We ran DFT-PBEsol on wurtzite InSb in P63mc, #186 (-0.75% axial strain in the [1-100] direction) and found that its computed electronic band gap is 0.00 eV. In the lab, unstrained InSb (F-43m) shows a band gap of 0.16 eV.
We ran GW (G0W0@PBE) on zinc-blende AlP in F-43m (-1% biaxial strain in the (110) plane) and found that its computed electronic band gap is 2.23 eV. Measurements on unstrained AlP (F-43m) find a band gap of 2.5 eV.
We ran GW (G0W0@PBEsol) on Pb2ZrTiO6 in P4mm, #99 (+1.5% axial strain in the [100] direction) and found that its computed electronic band gap is 2.87 eV.
When artroeite (H2PbAlO2F3) (+1.2% (001) biaxial strain) is calculated with HSE06@PBE, the computed electronic band gap is 5.85 eV.
When Ta2NbVO10 in Pm, #6 is calculated with GLLB-SC, the computed electronic band gap is 2.88 eV.
We ran DFT-PBEsol on Cs2ClBr in P4/mmm, #123 (+3.6% (001) biaxial strain) and found that its computed electronic band gap is 4.46 eV.
We ran DFT (r2SCAN) on Ga5AlN3Sb3 in Pm, #6 and found that its computed electronic band gap is 0.00 eV.
We ran DFT (r2SCAN) on Mg2Cd3Te5 in R3m, #160 (+1% axial strain in the [0001] direction) and found that its computed electronic band gap is 1.62 eV. Measurements on Cd0.6Mg0.4Te (alloy, F-43m) find a band gap of 2.35 eV (film, 5 K).
We ran PBE+D3(BJ) on moncheite (PtTe2) (cell parameters taken from VTe2) and found that its computed electronic band gap is 0.00 eV. Measurements on PtTe2 (1T monolayer, P-3m1) find a band gap of 0.51 eV (monolayer, film, scanning tunneling spectroscopy).
When rutile SnO2 is calculated with DFT-PBEsol (remark: doubtful), the computed electronic band gap is 0.88 eV. In experiments on it, the band gap is 3.5 eV (rutile).
When LuScTa2O8 in P2, #3 (-2.25% (001) biaxial strain) is calculated with r2SCANh, the computed electronic band gap is 5.61 eV.
When BiSbTe3 in P21/m, #11 (+1% (001) biaxial strain) is calculated with PBE+D3(BJ) (remark: doubtful: the gap is so narrow that the bands may be crossed or inverted), the computed electronic band gap is 0.10 eV.
We ran DFT (LDA) on Cd3Sn2Se2Te3 in I4mm, #107 (at a pressure of 2 GPa) and found that its computed electronic band gap is 0.00 eV.
When Li2CaSiO4 in I-42m, #121 (at a pressure of 7.5 GPa) is calculated with HSE06@PBE, the computed electronic band gap is 7.75 eV.
We ran DFT (r2SCAN) on ZnSiSe3 in Cm (at 1.5 GPa) and found that its computed electronic band gap is 0.64 eV.
When Na4Au2SbAs in Amm2, #38 is calculated with DFT-PBE, the computed electronic band gap is 0.33 eV.
When SnSi4Ge5 in I-4m2, #119 (uniaxial [001] strain of +2%, laterally clamped) is calculated with DFT-PBEsol, the computed electronic band gap is 0.23 eV.
We ran DFT-PBE on Sr5Zr3Si8 in C2, #5 and found that its computed electronic band gap is 0.00 eV.
We ran DFT (r2SCAN) on a sheet of GeBi2Te4 (+1% biaxial strain in its plane) and found that its computed electronic band gap is 0.47 eV.
When WS3 in P4/ncc, #130 is calculated with DFT-PBEsol, the computed electronic band gap is 0.91 eV.
When Pd8Ge3Si in P-6m2 is calculated with WC, the computed electronic band gap is 0.00 eV.
When Li3Al2 in R-3m, #166 (+1.2% (11-20) biaxial strain) is calculated with DFT-PBE, the computed electronic band gap is 0.00 eV.
When Zr4Nb2C3N3 in P3m1 is calculated with DFT-PBEsol, the computed electronic band gap is 0.00 eV.
We ran DFT-PBEsol on Li12Au4SO11 in Amm2, #38 (-0.75% axial strain in the [010] direction) and found that its computed electronic band gap is 1.50 eV.
We ran DFT (LDA) on La2YAlO6 in P4/mmm, #123 and found that its computed electronic band gap is 1.59 eV.
When AuAlTeSe in Pmm2, #25 (at a pressure of 2 GPa) is calculated with PBEsol+D3(BJ), the computed electronic band gap is 0.00 eV.
We ran DFT (LDA) on 2H-SiC and found that its computed electronic band gap is 2.14 eV. Measurements on it find a band gap of 3.3 eV (2H).
We ran PBE0 on Cu2InGaO4 in P-3m1, #164 (cell parameters taken from Cu2InAlO4) and found that its computed electronic band gap is 2.81 eV.
We ran DFT-PBEsol on La2ScAlO6 in R-3, #148 (+1.6% (0001) biaxial strain) and found that its computed electronic band gap is 4.10 eV.
When InOBr in Pmmn, #59 (+4.5% axial strain in the [010] direction) is calculated with DFT (LDA), the computed electronic band gap is 1.64 eV.
When CdBeSeTe in P3m1 is calculated with HSE06+D3(BJ), the computed electronic band gap is 1.23 eV.
When ZrMoSi4 in P2, #3 (+1.6% axial strain in the [001] direction) is calculated with DFT-PBEsol, the computed electronic band gap is 0.00 eV.